Computed values

ZnBe3Se3S (Pmn21) was studied in r2SCAN+rVV10, where its volume equals 17.6 Å³/atom.
Within DFT-r2SCAN, Mn2FeN3 (I4/mmm) is found to have a volume of 9.2 Å³/atom.
Within DFT-r2SCAN, Hf26O49Se3 (P1) is found to have a volume of 12.1 Å³/atom.
Within DFT-r2SCAN, Ni5SnSi (P4/mmm) is found to have a volume of 12.3 Å³/atom.
HfTaAl2 (I4/mmm) was studied in DFT-r2SCAN, where its volume equals 17.5 Å³/atom.
ordered CaSe0.5S0.5 (R-3m) was studied in r2SCAN+rVV10, where its volume equals 24.2 Å³/atom.
Li3Cu(C5H4O3N2)(C6H4O3N)2(C7H4O3)·4H2O (P1) was studied in r2SCAN+D4, where its volume equals 9.3 Å³/atom.
Within HSE06+D3, Mg5TeSe3S (R3m) is found to have a volume of 19.8 Å³/atom.
SiC (P-3m1) was studied in DFT-HSE06, where its volume equals 10.5 Å³/atom. When SiC (24-layer polytype, R3m) is measured, the volume is 10.37 Å³/atom (diffraction).
Within DFT-r2SCAN, Se8O15 (C2) is found to have a volume of 15.7 Å³/atom.
NiIr2Ge6 (Immm) was studied in DFT-r2SCAN, where its volume equals 16.6 Å³/atom.
Ag4BeAl2Si3O12 (P-42c) was studied in DFT-HSE06, where its volume equals 16.9 Å³/atom.